{"compound": "Pb2CdSn2S5", "space_group": "R-3m", "method": "r2SCAN", "mean atomic volume [Å^3/atom]": 24.5}
{"compound": "TiTaWAl", "space_group": "P4mm", "method": "PBEsol", "mean atomic volume [Å^3/atom]": 16.1}
{"compound": "CaY2Au3", "space_group": "P4/mmm", "method": "r2SCAN+SOC", "mean atomic volume [Å^3/atom]": 23.1}
{"compound": "ordered RbMg0.5Zn0.5AuTe2", "space_group": "No. 21", "method": "r2SCAN", "mean atomic volume [Å^3/atom]": 34.0}
{"compound": "Sr3EuMg4Bi8", "space_group": "Amm2", "method": "PBEsol", "mean atomic volume [Å^3/atom]": 30.3}
{"compound": "Ba2HfSe4", "space_group": "No. 11", "method": "PBEsol", "mean atomic volume [Å^3/atom]": 32.0}
{"compound": "Zr2Au2In", "space_group": "No. 136", "method": "HSE06", "mean atomic volume [Å^3/atom]": 20.2}
{"compound": "V2MoMn", "space_group": "No. 216", "method": "r2SCAN", "mean atomic volume [Å^3/atom]": 13.0}
{"compound": "Mg5Pd4In4", "space_group": "No. 87", "method": "SevenNet-0 (machine-learned potential)", "mean atomic volume [Å^3/atom]": 20.4}
{"compound": "Ti6O", "space_group": "No. 65", "method": "PBEsol", "mean atomic volume [Å^3/atom]": 14.5, "observed": "Ti6O (P-31m): volume 15.43 Å³/atom (diffraction)"}
{"compound": "TaTi5Fe2", "space_group": "P-4m2", "method": "HISS", "remark": "doubtful: it relaxed to a cell whose proportions differ from the given one's by over 8%", "mean atomic volume [Å^3/atom]": 14.9}
{"compound": "H8N2ClF", "space_group": "F-43m", "method": "vdW-DF3-opt2", "mean atomic volume [Å^3/atom]": 7.7}
{"compound": "ordered Sc2Se1.5S0.5Te", "space_group": "No. 8", "method": "rVV10", "mean atomic volume [Å^3/atom]": 25.6}
{"compound": "Sc2NbVO8", "space_group": "No. 38", "method": "GAM", "mean atomic volume [Å^3/atom]": 14.2}
{"compound": "PdZn5", "space_group": "No. 38", "method": "HSE06", "mean atomic volume [Å^3/atom]": 14.5}
{"compound": "ordered Hf0.25Ti0.75S0.5SeTe0.5", "space_group": "No. 8", "method": "r2SCAN+D3(BJ)", "mean atomic volume [Å^3/atom]": 23.7}
{"compound": "Mg2MnGaN4", "space_group": "No. 31", "method": "HSE06", "mean atomic volume [Å^3/atom]": 11.6}
{"compound": "Zr2N2O", "space_group": "No. 139", "method": "HSE06", "mean atomic volume [Å^3/atom]": 17.6}
{"compound": "Hf2TaMoSi2", "space_group": "No. 26", "method": "r2SCAN", "mean atomic volume [Å^3/atom]": 16.9}
{"compound": "Fr3Bi", "space_group": "No. 139", "method": "PBEsol", "mean atomic volume [Å^3/atom]": 51.6}
{"compound": "ordered Ti3Mo1.5W0.5Rh", "space_group": "No. 107", "method": "r2SCAN", "mean atomic volume [Å^3/atom]": 15.4}
{"compound": "MgScZnIn", "space_group": "No. 216", "method": "PET-OMat-S (machine-learned potential)", "mean atomic volume [Å^3/atom]": 20.5}
{"compound": "GeSc2Te4", "space_group": "No. 82", "method": "MS1", "mean atomic volume [Å^3/atom]": 38.2}
{"compound": "Tl5In3Te4", "space_group": "No. 156", "method": "r2SCAN", "mean atomic volume [Å^3/atom]": 34.6}
{"compound": "Y2SSeH2", "space_group": "No. 164", "method": "r2SCAN+rVV10", "mean atomic volume [Å^3/atom]": 15.8}
{"compound": "RuO2", "space_group": "No. 136", "method": "HSE06", "mean atomic volume [Å^3/atom]": 10.2, "observed": "volume 10.46 Å³/atom (diffraction)"}
{"compound": "SrTe3", "space_group": "P-421m", "method": "r2SCAN", "mean atomic volume [Å^3/atom]": 33.7}
{"compound": "La2Pd5Pt3Al6", "space_group": "No. 6", "method": "SevenNet-0 (machine-learned potential)", "mean atomic volume [Å^3/atom]": 18.1}
{"compound": "La2Pt6Zn", "space_group": "No. 164", "method": "PET-OMAD-S (machine-learned potential)", "mean atomic volume [Å^3/atom]": 18.6}
{"compound": "Ti2Sn3S6Se4", "space_group": "C2/m", "method": "rVV10", "mean atomic volume [Å^3/atom]": 23.9}
{"compound": "Pt5In3", "space_group": "No. 55", "method": "PET-OMat-S (machine-learned potential)", "mean atomic volume [Å^3/atom]": 17.4}
{"compound": "orthorhombic Bi2S3", "method": "HSE06+D3", "mean atomic volume [Å^3/atom]": 25.1, "observed": "volume 25.36 Å³/atom (diffraction)"}